{"formula": "tetragonal VTiO4", "sg": "P-42_1m, no. 113", "xc": "PBEsol", "total magnetic moment per atom [μ_B/atom]": 0.17}
{"formula": "PdNi2", "sg": "P-3m1", "xc": "r2SCAN", "total magnetic moment per atom [μ_B/atom]": 0.64}
{"formula": "cubic FeMn", "sg": "Pm-3m, no. 221", "xc": "r2SCAN", "total magnetic moment per atom [μ_B/atom]": 1.72}
{"formula": "rhombohedral chromium(III) chloride", "sg": "R-3, no. 148", "measured": "saturation moment per atom = 0.75 μB (rhombohedral low-temperature phase, in a saturating field, 2 K, magnetization)", "xc": "vdW-DF-cx", "total magnetic moment per atom [μ_B/atom]": 0.75}